Experiment gives MgS (Fm-3m) a volume of 17.61 Å³/atom (diffraction).
Q: What does DFT-HSE06 give for wurtzite MgS?
A: The volume is 22.6 Å³ per atom.

Q: What does MN12-SX give for Y3PAs2 (I4/mmm, no. 139)?
A: The density of states within about 0.4 eV of the Fermi level is 0.044 states/eV per atom.

Task: estimate the WC result for LiIrNiGa (F-43m, no. 216).
Answer: density of states within about 0.4 eV of the Fermi level 0.385 states/eV per atom

Measurements on PbS (Fm-3m) find a volume of 25.86 Å³/atom (120 K, diffraction).
Task: estimate the DFT-HSE06 result for galena (PbS) (Fm-3m).
Answer: volume 26.6 Å³ per atom

Q: What does DFT-r2SCAN give for CoPtNiSi3 (R3m)?
A: The formation energy is -0.33 eV per atom.

Task: estimate the GFN1-xTB (tight binding) result for In3P2As (I-4m2, no. 119).
Answer: bulk modulus 62 GPa

When KO (Cmce) is measured, the volume is 19.10 Å³/atom (diffraction).
Q: What does mBEEF give for KO (Cmce, no. 64)?
A: The volume is 19.7 Å³ per atom.

Q: What does DFT (LDA) give for TaFe2Ni2Zn (P-4m2) (2 + 2 superlattice)?
A: The net magnetic moment is 0.14 μB per atom.

Task: estimate the MACE-MPA-0 (machine-learned potential) result for Zr8FeNiCo2 (P422, no. 89) (SL with (m, n) = (1, 1)).
Answer: bulk modulus 119 GPa

Task: estimate the DFT-PBEsol result for Ir2SnGe (Pmma, no. 51) (SL with (m, n) = (1, 1)).
Answer: density of states within about 0.4 eV of the Fermi level 0.390 states/eV per atom

Q: What does mBEEF give for Sr2MgZnP2F2 (P-4m2, no. 115) (SL with (m, n) = (1, 1))?
A: The mean electron effective mass is 0.44 electron masses.

Q: What does SevenNet-0 (machine-learned potential) give for Ru2NiAl (Fm-3m)?
A: The volume is 13.2 Å³ per atom.

Task: estimate the DFT-r2SCAN result for CdY3Al2 (P4/mmm, no. 123).
Answer: density 4.939 g/cm³, mean distance to the nearest neighbour 3.141 Å, lattice constant a 3.619 Å, lattice constant c 11.12 Å and mean distance from Cd to its 14 nearest neighbours 3.403 Å

Task: estimate the PET-OMat-S (machine-learned potential) result for V2Ru4ZnSi (P4/mmm, no. 123) (SL with (m, n) = (1, 1)).
Answer: shear modulus (Hill average) 111.1 GPa, Young's modulus (Hill average) 288.7 GPa, Poisson's ratio (Hill average) 0.300, longitudinal speed of sound in a polycrystal 6.437 km/s, transverse speed of sound in a polycrystal 3.443 km/s and elastic Debye temperature 483.4 K

Measurements on TiCo3 (Pm-3m) find a = 3.571 Å (diffraction).
Q: What does DFT-r2SCAN give for γ′-TiCo3 (remark: doubtful)?
A: The lattice constant a is 3.586 Å, the density is 8.090 g/cm³, the mean distance to the nearest neighbour is 2.536 Å and the mean distance from Co to its 12 nearest neighbours is 2.536 Å.

Task: estimate the PET-OMat-S (machine-learned potential) result for TaMoIr4Co2 (Pm, no. 6) (SL with (m, n) = (1, 1)).
Answer: formation energy -0.39 eV per atom

Q: What does CHGNet 0.3.0 (machine-learned potential) give for AlB2 (P6/mmm)?
A: The volume is 8.5 Å³ per atom.

Q: What does MACE-MPA-0 (machine-learned potential) give for Ni3Pd3Sn2 (Pmm2, no. 25) (SL with (m, n) = (1, 1))?
A: The formation energy is -0.28 eV per atom.

Q: What does DFT-PBEsol give for Zn4SSe3 (I-42m, no. 121)?
A: The hole mass (harmonic mean over directions) is 0.251 m_e.

When InN (P63mc) is measured, the volume is 15.39 Å³/atom (diffraction).
Q: What does DFT (LDA) give for InN (F-43m)?
A: The volume is 15.0 Å³ per atom.

Q: What does SevenNet-l3i5 (machine-learned potential) give for PtInSi (P4/nmm, no. 129)?
A: The formation energy is -0.47 eV per atom.

Task: estimate the rev-vdW-DF2 result for a two-dimensional crystal of Ni2AsSe2 (180°-twisted bilayer, Se-on-Se stacking).
Answer: work function 5.40 eV

Q: What does DFT-r2SCAN give for TaTi (P-6m2, no. 187) (SL with (m, n) = (3, 3))?
A: The density of states within about 0.4 eV of the Fermi level is 1.297 states/eV per atom.

Q: What does DFT-PBEsol give for IrCo4 (C2/m, no. 12)?
A: The net magnetic moment is 1.20 μB per atom.